Calculated properties

- CaO [Pm-3m]: DFT-r2SCAN formation enthalpy -2.7 eV atom⁻¹; vs expt.: CaO (Fm-3m): formation enthalpy -635 kJ/mol (298 K, Kubaschewski thermochemical tables)
- Ca3VO6 [R-3, #148]: DFT-r2SCAN formation enthalpy -2.8 eV atom⁻¹
- Re2Ir3Al [Cmmm, #65]: DFT-r2SCAN formation enthalpy -0.3 eV atom⁻¹
- TiVO4 [C222_1, #20]: r2SCAN+U formation enthalpy -2.9 eV atom⁻¹
- TiMoRe2 [Fm-3m, #225]: DFT-r2SCAN formation enthalpy -0.3 eV atom⁻¹
- Hf3Co4Ge2Si2 [Immm]: DFT-r2SCAN formation enthalpy -0.7 eV atom⁻¹
- Cd4TeSe3 [Pmm2, #25]: r2SCAN+rVV10 formation enthalpy -0.7 eV atom⁻¹
- ScZr [P-6m2]: DFT-r2SCAN formation enthalpy 0.0 eV atom⁻¹
- TiVTc2 [Fm-3m]: DFT-r2SCAN formation enthalpy -0.5 eV atom⁻¹
- CsBa2Cr2F11 [I4/mmm, #139]: r2SCAN+U formation enthalpy -3.6 eV atom⁻¹
- L21 Fe2TiAl: DFT-r2SCAN formation enthalpy -0.3 eV atom⁻¹
- CaPtSi3 [I4mm, #107]: DFT-r2SCAN formation enthalpy -0.7 eV atom⁻¹
- Zn2SiTe4 [I-42m, #121]: r2SCAN+rVV10 formation enthalpy -0.3 eV atom⁻¹
- MnCo [Pm-3m, #221]: DFT-r2SCAN formation enthalpy -0.1 eV atom⁻¹
- HfWSi [Pnma, #62]: DFT-r2SCAN formation enthalpy -0.7 eV atom⁻¹
- TmGaS3 [Ama2, #40]: r2SCAN+rVV10 formation enthalpy -1.6 eV atom⁻¹
- NbS [P-6m2]: DFT-r2SCAN formation enthalpy -1.1 eV atom⁻¹
- Ni4AlGe3 [R3, #146]: DFT-r2SCAN formation enthalpy -0.2 eV atom⁻¹
- Nd3CoP2 [Pnma]: DFT-r2SCAN formation enthalpy -1.1 eV atom⁻¹
- magnesium tetraphosphide [P2_1/c, #14]: DFT-r2SCAN formation enthalpy -0.4 eV atom⁻¹
- BaSr2Y2Cu2PtO10 [Cm, #8]: r2SCAN+U formation enthalpy -2.5 eV atom⁻¹
- Magnéli phase tetravanadium heptoxide: DFT-HSE06 formation enthalpy -2.7 eV atom⁻¹; vs expt.: formation enthalpy -635 kcal/mol (298 K)
- sulvanite Cu3VS4 [P-43m, #215]: r2SCANh formation enthalpy -0.8 eV atom⁻¹
- luzonite Cu3AsS4: DFT-r2SCAN formation enthalpy -0.3 eV atom⁻¹; vs expt.: Cu3AsS4 (phase not stated): formation enthalpy -172.2 kJ/mol (298 K, EMF)
- Mn5Co [Cmmm, #65]: DFT-r2SCAN formation enthalpy -0.1 eV atom⁻¹
- fluorite-type PtSn2 [Fm-3m, #225]: r2SCAN+rVV10 formation enthalpy -0.5 eV atom⁻¹
- Ba2La2MgTiO8 [Cmmm]: DFT-HSE06 formation enthalpy -3.2 eV atom⁻¹
- MnNi3Ge2 [P2_1/m, #11]: DFT-r2SCAN formation enthalpy -0.3 eV atom⁻¹
- Li5PS4Cl2 [Amm2, #38]: r2SCAN+rVV10 formation enthalpy -1.4 eV atom⁻¹
- andalusite (Al2SiO5): DFT-HSE06 formation enthalpy -3.1 eV atom⁻¹; vs expt.: formation enthalpy -3.3535 eV/atom (andalusite, 298 K, optimised to fit calorimetry and reversal experiments, calorimetry plus phase equilibria)
- WAl6Ge [P312, #149]: DFT-r2SCAN formation enthalpy 0.0 eV atom⁻¹
- ZrCuAl [Imma, #74]: DFT-r2SCAN formation enthalpy -0.5 eV atom⁻¹